Computed values

[MS2] rutile stannic oxide (P4_2/mnm): cell volume per atom = 12.1 Å3/atom [measured: volume = 11.97 Å³/atom (diffraction)]